DFT results

hexagonal Ni-Au-Tl-Bi compound NiAu2Tl3Bi3 (space group P-62m) by r²SCAN => shear modulus μ 17 GPa, Young's modulus E 45 GPa
orthorhombic Ca3Zn2Ge3 (calcium zinc germanide) (space group Cmcm) by r²SCAN => shear modulus μ 42 GPa, Young's modulus E 101 GPa
trigonal Li-Ir-Al compound Li9Ir8Al19 (space group P-31m) by r²SCAN => shear modulus μ 70 GPa, Young's modulus E 179 GPa
orthorhombic As6HgSi3Zn2 (space group Pna21) by r²SCAN => shear modulus μ 43 GPa, Young's modulus E 108 GPa
orthorhombic Fe-Ni-Ga compound FeNiGa6 (space group Pmn21) by r²SCAN+rVV10 => shear modulus μ 63 GPa, Young's modulus E 157 GPa
Ca2HgN2 (space group I4/mmm) by r²SCAN+rVV10 => shear modulus μ 49 GPa, Young's modulus E 124 GPa
Ba7Cu4PdIr4O24 (space group Cmm2) by r²SCAN+U => shear modulus μ 48 GPa, Young's modulus E 125 GPa
tetragonal Ba5Hg3O (barium mercury oxide) (space group P4/mmm) by r²SCAN+rVV10 => shear modulus μ 15 GPa, Young's modulus E 37 GPa
orthorhombic Ba2TcO5 (barium technetium oxide) (space group Pnma) by r²SCAN => shear modulus μ 41 GPa, Young's modulus E 106 GPa
La2SbS (space group R-3m) by r²SCAN+rVV10 => shear modulus μ 38 GPa, Young's modulus E 97 GPa
Zr8ZnAl5 (space group Cmmm) by r²SCAN => shear modulus μ 84 GPa, Young's modulus E 201 GPa
perovskite BaZrS3 (space group Pnma) by r²SCAN+rVV10 => shear modulus μ 36 GPa, Young's modulus E 95 GPa; vs experimental value: Young's modulus = 84.2 GPa (single crystal, nanoindentation)
ThCr2Si2-type As2LaNi2 by r²SCAN => shear modulus μ 41 GPa
triclinic Br2Cs2F4Te (space group P-1) by r²SCAN => shear modulus μ 3 GPa, Young's modulus E 8 GPa
CdScHf2N2 (space group P63/mmc) by LDA => shear modulus μ 106 GPa, Young's modulus E 263 GPa
hexagonal BMg2N3Zn (space group P63/mmc) by r²SCAN => shear modulus μ 45 GPa, Young's modulus E 120 GPa
tetragonal Ba7Hf4O13 (barium hafnium oxide) (space group I4/mmm) by r²SCAN => shear modulus μ 50 GPa, Young's modulus E 119 GPa
hexagonal CaAgP (calcium silver phosphide) (space group P63/mmc) by GGA-PBEsol => shear modulus μ 39 GPa, Young's modulus E 99 GPa
hexagonal TiTe (titanium telluride) (space group P63/mmc) by r²SCAN => shear modulus μ 44 GPa, Young's modulus E 107 GPa
trigonal K2S6Sc6Se3 (space group P-31m) by r²SCAN => shear modulus μ 31 GPa, Young's modulus E 76 GPa
orthorhombic Ta3VP4 (tantalum vanadium phosphide) (space group Pmm2) by r²SCAN => shear modulus μ 124 GPa, Young's modulus E 310 GPa
orthorhombic RbCu2Br3 (rubidium copper bromide) (space group Pnma) by r²SCAN+rVV10 => shear modulus μ 9 GPa, Young's modulus E 24 GPa
orthorhombic AgAl5S8 (silver aluminum sulfide) (space group Pmma) by r²SCAN+rVV10 => shear modulus μ 42 GPa, Young's modulus E 109 GPa
orthorhombic KTcO3 (potassium technetium oxide) (space group Cmmm) by r²SCAN => shear modulus μ 63 GPa, Young's modulus E 157 GPa
Ta3Ir4Al2Sb3 (space group Fmm2) by r²SCAN+rVV10 => shear modulus μ 76 GPa, Young's modulus E 200 GPa
orthorhombic Ho4HgS2 (holmium mercury sulfide) (space group Cmcm) by r²SCAN => shear modulus μ 39 GPa, Young's modulus E 102 GPa
LaErPt4 (space group F-43m) by GGA-PBEsol => shear modulus μ 78 GPa, Young's modulus E 203 GPa
hexagonal OSi3Zr5 (space group P63/mcm) by r²SCAN => shear modulus μ 104 GPa, Young's modulus E 256 GPa
hexagonal Ta6WN7 (tantalum tungsten nitride) (space group P-6) by r²SCAN => shear modulus μ 255 GPa, Young's modulus E 622 GPa
hexagonal CPTa2 (space group P63/mmc) by r²SCAN => shear modulus μ 154 GPa, Young's modulus E 383 GPa
cubic Ni-Ir-Pd compound Ni6IrPd (space group Fm-3m) by r²SCAN => shear modulus μ 96 GPa, Young's modulus E 250 GPa
trigonal As2F6Hg6S2Si (space group P3m1) by r²SCAN+rVV10 => shear modulus μ 5 GPa, Young's modulus E 15 GPa